NaCd2GaSe3S [Cm] by GGA-PBEsol (remark: doubtful) → average ε_∞ 6.317, long-wavelength index of refraction (isotropic average) 2.513
Al3InAsSb3 [Cm] by HSE → theoretical E_gap 1.01 eV
Ru2LaSiAs [I4mm], at 6 GPa by PET-MAD-S 1.6 (machine-learned potential) (remark: without LO-TO splitting) → highest phonon wavenumber at q = 0 (without LO–TO splitting) 347 1/cm
MnSrCs2I2Br4 [I4/mmm] by r²SCAN → volume 39.5 A^3/atom
NaSc2BiO6 [R3], at 8 GPa by optPBE-vdW → softest optical mode frequency at q = 0 (negative if unstable) 156.1 1/cm
CuSc2Mg2 [I4/mmm], uniaxial strain ε = -1.5% along [100] by OFR2 → mean density of states in a window of roughly ±0.2 eV centred on E_F 0.737 states/eV per atom
AlSiCN [P3m1], under biaxial strain of +2.4% in the (0001) plane by r²SCAN → softest optical mode frequency at q = 0 (negative if unstable) 260.3 1/cm, average ε_∞ 5.436, long-wavelength index of refraction (isotropic average) 2.332, birefringence Δn (n_e − n_o) -0.033
ZnNbZr [I4mm] by HSE → volume 18.4 A^3/atom
CsMgAs [P4/nmm] by HSE → theoretical E_g (direct) 1.930 eV
NaMgSb [F-43m] by BEEF-vdW → single-crystal elastic constant C44 17.04 GPa, Poisson's ratio (Hill) 0.255, longitudinal sound speed in the polycrystalline material 4.143 km/s, speed of sound (shear waves, polycrystal) 2.377 km/s, Debye temperature from elastic constants 256.4 K
stibnite-type Bi2S3, under biaxial strain of -0.75% in the (100) plane by r2SCAN+D3(BJ) → lattice parameter along the a axis 11.44 Å, cell parameter along the b axis 3.952 Å, cell length c 10.99 Å, mass density 6.875 g/cm^3, nearest-neighbor distance averaged over all atoms 2.657 Å, shortest S nearest-neighbour distance 2.615 Å [expt.: Bi2S3 (Pnma): a = 11.322 Å (powder X-ray diffraction, on the paper's own axes); unstrained Bi2S3 (bismuthinite, Pnma): density 6.78 g/cm³]
CsLaSSe [R3m] by r²SCAN → direction-averaged hole mass m_h (harmonic mean) 0.806 m_e
CuC2N3 [Cmcm], biaxially strained by +2% in the (001) plane, cell otherwise fixed by rVV10 → theoretical E_gap 2.15 eV
Ni2PdRhGe2 [P4mm] by LDA → mean density of states in a window of roughly ±0.4 eV centred on E_F 0.444 states/eV per atom
In4Sb3P [Cm], in the unit cell of In4As3P by PET-MAD-S 1.6 (machine-learned potential) (remark: without LO-TO splitting) → highest phonon wavenumber at q = 0 (without LO–TO splitting) 358 1/cm
SrCO3 [Imm2] by DSH → theoretical E_gap 8.81 eV